DFT results

Within HSE06, NaLiH4O2BrI in Pm (at 4 GPa) is found to have a volume per atom of 14 Å3/atom.

Within r2SCAN+SOC, YC6 in R-3m is found to have a volume per atom of 10 Å3/atom.

Ca4Cd in I4/m was studied in r2SCAN, where its volume per atom equals 37 Å3/atom.

Ti2VMo2 in R-3m was studied in PBEsol, where its volume per atom equals 15 Å3/atom.

Within r2SCAN, Na3CrH6 in R-3 is found to have a volume per atom of 11 Å3/atom.

As measured, unstrained Rh (Fm-3m) has a volume of 13.75 Å³/atom (diffraction). Within vdW-DF2, Rh in P63/mmc (+2% biaxial strain in the (0001) plane) is found to have a volume per atom of 16 Å3/atom.

Within HSEsol, ordered WTiGe0.5Si3.5 in P4mm is found to have a volume per atom of 14 Å3/atom.

Y2ZrTaAs2 in Immm was studied in LDA, where its volume per atom equals 20 Å3/atom.

MgYCuAs2 in Cm was studied in r2SCAN+D3(BJ)-ATM, where its volume per atom equals 20 Å3/atom.

Fe2AlGe in P4/mmm was studied in PBEsol, where its volume per atom equals 11 Å3/atom.

Within PBEsol, TlInCl3 in R3 is found to have a volume per atom of 31 Å3/atom.

Within HSE06+D3(BJ), ZrSnS2Te2 in P3m1 (-0.75% uniaxial strain along [11-20]) is found to have a volume per atom of 25 Å3/atom.